Computed values

When Zn4Te3S in P-43m is calculated with r²SCAN, the atomic volume is 26.1 Å3/atom.

We ran LDA on a neutral In vacancy (site 5 of 5) in In5As2Sb3 in Cm (30-atom cell) and found that its calculated E_LUMO − E_HOMO is 0.000 eV.

When Lu2PBi in R-3m is calculated with PBE (remark: doubtful: it includes the strain energy of another functional's geometry), the ΔEf is -1.11 eV per atom.

When the (11-20) surface of CdHgSSe in P3m1 (8.4 Å film) is calculated with revPBE, the electron affinity is 4.17 eV.

We ran r²SCAN on Ta5VN6 in P-6 and found that its lattice parameter a is 5.172 Å, its unit cell dimension c is 5.743 Å, its density is 12.97 g cm⁻³, its average nearest-neighbour interatomic distance is 2.070 Å and its mean nearest-neighbour (NN) distance of tantalum for a coordination number of 3 is 2.104 Å.

When C15 KBi2 is calculated with r²SCAN (remark: doubtful: the k-mesh, or the interpolation on it, may be too coarse), the atomic volume is 35.7 Å3/atom.

We ran PBEsol on the (11-20) surface of MgZrO3 in R3c (5.3 Å film) and found that its electron affinity is 1.85 eV.

When the (010) surface of SnGeO4 in P21/c (7.5 Å film) is calculated with PBE, the ionization potential is 7.50 eV.

We ran PBE on a film with its surfaces parallel to the (10-10) planes of zirconium monogermanide (about 10 Å thick) and found that its lattice parameter a is 3.811 Å, its unit-cell parameter b is 6.848 Å, its average nearest-neighbour interatomic distance is 2.731 Å and its thickness between the outermost atoms is 8.435 Å.

We ran r²SCAN on Cs6CuAgO2 in P-6m2 and found that its density is 4.132 g cm⁻³, its average nearest-neighbour interatomic distance is 3.065 Å, its lattice parameter a is 8.041 Å, its unit cell dimension c is 7.182 Å, its mean nearest-neighbour (NN) distance of silver for a coordination number of 12 is 4.188 Å and its mean nearest-neighbour (NN) distance of copper for a coordination number of 12 is 4.188 Å.

When Li3PSe2S2 in Fmm2 is calculated with r²SCAN, the Γ-point frequency of the computational cell's topmost phonon branch is 522.6 cm⁻¹ and the alloy formation enthalpy from the I-42m parent compounds Li3PS4 and Li3PSe4 is 5.052 meV per atom.

When the (010) surface of InSn in C2/m (4.9 Å film) is calculated with PBEsol, the average nearest-neighbour interatomic distance is 3.166 Å, the film thickness (nucleus to nucleus) is 3.220 Å and the shortest nearest-neighbor distance is 3.015 Å.

When the (0001) surface of α-quartz silica (9.1 Å film) is calculated with PBEsol+D3(BJ) (remark: doubtful: it includes the strain energy of another functional's geometry), the surface energy σ is 2.51 J m-2. In the lab, SiO2 (quartz, P3121) shows a mean surface energy of 0.78 J/m² (powder).

When the (11-20) surface of In2PAs in R3m (4.3 Å film) is calculated with PBE+D3(BJ), the electron affinity is 3.57 eV.

When In on the Al site in MgAl in R-3m (1 in 16) is calculated with optB88-vdW, the density of electronic states g(E) within roughly 0.4 eV on either side of the Fermi level is 0.424 states/eV per atom.

We ran PBEsol on W2GeSi3 in Amm2 and found that its density of electronic states g(E) within roughly 0.4 eV on either side of the Fermi level is 0.164 states/eV per atom.

When a neutral S vacancy in calcium sulfate in F-43m (24-atom cell) is calculated with PBE, the mean outward NN displacement Δr around the defect is -0.224 Å and the maximum change in position of a host atom is 0.315 Å.

When Mn on the Fe site in CrFeB4 in P-6m2 (1 in 4) is calculated with PBEsol, the lattice parameter a is 2.770 Å, the unit cell dimension c is 6.955 Å, the ⟨d⟩ from the doped site to its 8 NNs is 2.083 Å and the relative variation of the volume per atom is 0.211 %.

When NbWSi4 in P21/m is calculated with PBE, the density of electronic states g(E) within roughly 0.4 eV on either side of the Fermi level is 0.257 states/eV per atom.

We ran HSE06@PBE on the (010) surface of orthorhombic ZnGeN2 in Pna21 (9.7 Å film) and found that its calculated minimum direct energy gap is 2.821 eV. Experiment gives bulk ZnGeN2 (Pna21) a band gap of 3.3 eV (approximate value).

When the (010) surface of BaGa2As2 in P21/c (4.9 Å film) is calculated with PBEsol, the ionization potential is 3.49 eV.

When Si on the Ga site in Ga2Al5As7 in P1 (1 in 4) is calculated with PBEsol (remark: doubtful), the energy of substitution is 1.41 eV.

We ran PBEsol on IrAl3 in Pm-3m and found that its ΔEf is -0.48 eV per atom.

We ran PBEsol on the (111) surface of cuprite (cuprous oxide) (4.9 Å film) and found that its surface energy σ is 0.91 J m-2.

When the (001) surface of B1 calcium selenide (5.9 Å film) is calculated with r²SCAN, the calculated band gap Eg is 2.94 eV. As measured, bulk CaSe (Fm-3m) has a band gap of 3.85 eV.

We ran GFN1-xTB (tight binding) on In3GaN4 in C2/m and found that its atomic volume is 13.4 Å3/atom.

When GaAl4As4Sb in R3m is calculated with r²SCAN+D3(BJ)-ATM, the ΔEf is -0.50 eV per atom.

When the (11-20) surface of WC-type NbN in P-6m2 (5.9 Å film) is calculated with PBE, the work function Φ is 3.58 eV. Experiment gives NbN (phase not stated) a work function of 3.92 eV.

We ran PBE on the (110) surface of Ta2MoCo in Fm-3m (6.6 Å film) and found that its density of electronic states g(E) within roughly 0.2 eV on either side of the Fermi level is 0.980 states/eV per atom, its spin polarization near the Fermi level is -1.75 % and its maximum atom-resolved spin moment is 0.976 μB.

We ran LDA on a 2D sheet of GeCr2SiSe6 and found that its maximum atom-resolved spin moment is 3.374 μB.

When a neutral Cu vacancy in L1₁-ordered PtCu (32-atom cell) is calculated with PBEsol, the mean outward NN displacement Δr around the defect is -0.019 Å and the maximum change in position of a host atom is 0.025 Å.

When a neutral Si vacancy (site 1 of 3) in TaSiC2 in P3m1 (36-atom cell, from the pure elements) is calculated with rVV10 (remark: doubtful: it includes the strain energy of another functional's geometry), the formation enthalpy is 3.02 eV.